First-principles data

[r²SCAN+rVV10] orthorhombic Ag2S (Cmcm, #63), non-spin-polarized: atomic volume = 19.4 A^3/atom; vs expt.: Ag2S (P21/c): volume = 17.97 Å³/atom (diffraction)
[r²SCAN+rVV10] monoclinic In4BeZn2Te9 (C2, #5): atomic volume = 32.2 A^3/atom